DFT results

Formula, Symmetry, System, Theory, Calculated smallest direct gap [eV], observed
Al2TaNbO8, Imm2, on the lattice of Cr2TaNbO8, hybrid DFT (HSE06), 3.820, -
cotunnite hafnia, "Pnma, no. 62", at 1.5 GPa, PBE0@PBE, 5.848, HfO2 (phase not stated) at ambient pressure: smallest direct gap 5.9 eV
ordered Cd0.5Zn0.5O, "P-4m2, no. 115", biaxially strained by +1.2% in the (001) plane, hybrid DFT (HSE06), 1.474, -
willemite-II Si3N4, I-43d, "+3% biaxial strain in the (111) plane, other dimensions held", DFT (PBE), 3.697, "unstrained Si3N4 (γ, spinel, Fd-3m): band gap 5.05 eV"
rutile titania, "P4_2/mnm, no. 136", -, DFT-LDA, 1.807, smallest direct gap 3.2 eV (rutile)
4H diamond (carbon), "P6_3/mmc, no. 194", -, GW (G₀W₀@PBE), 7.042, "C (diamond, Fd-3m): smallest direct gap 7.12 eV (natural diamond, onset of direct absorption, optical absorption)"
cadmium(II) chloride (CdCl2), "R-3m, no. 166", biaxially strained by +0.75% in the (0001) plane, hybrid DFT (HSE06), 4.724, "unstrained CdCl2 (R-3m): band gap 6.4 eV (single crystal, near-normal-incidence reflectance)"
HfSSe, -, "2D sheet, at the lattice parameters of PtSSe", DFT (PBE), 0.607, -